Computed values

Pt5Se4 [P21/c] by B3LYP => V/N 19.7 Å3/atom; vs measured: volume 18.35 Å³/atom (diffraction)
antifluorite dimagnesium germanide [Fm-3m] by DFT-PBE => G_iso 42.5 GPa, tensile modulus (isotropic) 99.2 GPa, aggregate Poisson's ratio 0.168, elastic stiffness constant C11 108 GPa, elastic stiffness constant C12 20.8 GPa, elastic stiffness constant C13 20.8 GPa; vs measured: shear modulus 46.9 GPa (single crystal, isotropic average of measured single-crystal elastic constants), C11 117.9 GPa (sound velocities), C12 23 GPa (sound velocities)
caesium manganese bromide [P63/mmc] by DFT-PBEsol => V/N 31.1 Å3/atom; vs measured: volume 32.76 Å³/atom (diffraction)
K2Si4O9 [P63/m] by B3LYP => calculated smallest direct gap 7.15 eV
cerussite (lead(II) carbonate) [Pnma] by HSE06+D3 (remark: D3 may have made this false) => calculated smallest direct gap 4.78 eV; vs measured: band gap 4.4 eV
monoclinic potassium chlorate(V) by r2SCAN0 => ΔE_f -0.75 eV atom⁻¹; vs measured: formation enthalpy -397.7 kJ/mol (298.15 K, National Bureau of Standards evaluation of thermochemical measurements)
PbVO3Cl [Pnma] by DFT-r2SCAN => calculated bandgap 2.42 eV; vs measured: band gap 2.25 eV (powder, diffuse reflectance)
Ce2O3 [P-3m1] by HSEsol => spin contribution to the Ce magnetic moment 0.92 Bohr magnetons
L21-Ni2TiAl by revPBE => net magnetization 0.00 μ_B/atom
A15 V3Si [Pm-3n] by revPBE+D3 => B_0 222 GPa; vs measured: bulk modulus 171 GPa (300 K)
Eu2O2(SO4) [C2/c] by PBE+D3 => ΔE_f -2.44 eV atom⁻¹
calcium dicarbide [I4/mmm] by PET-OMat (a learned potential that was trained on PBE), at its own relaxed structure and not DFT's => ΔE_f -0.01 eV atom⁻¹; vs measured: formation enthalpy -59.8 kJ/mol (C11, 298 K)
purple tungsten oxide [P2/m] by optB88-vdW => V/N 13.4 Å3/atom; vs measured: volume 13.16 Å³/atom (diffraction)
antiferroelectric potassium cyanide by revTPSS (remark: in the model cell's axes, which needn't be the real crystal's) => elastic stiffness constant C11 24.8 GPa, elastic stiffness constant C12 3.9 GPa, elastic stiffness constant C13 15.7 GPa, elastic stiffness constant C33 35.6 GPa, elastic stiffness constant C44 1.8 GPa, elastic stiffness constant C66 4.6 GPa
HgCl [I4/mmm] by revPBE+D3 (remark: the highest of several in any direction) => ω_LO(Γ) 267 cm-1
rhombohedral perovskite cesium trichlorogermanate by optB88-vdW => a-axis lattice constant 7.572 Å, cell parameter along the c axis 9.391 Å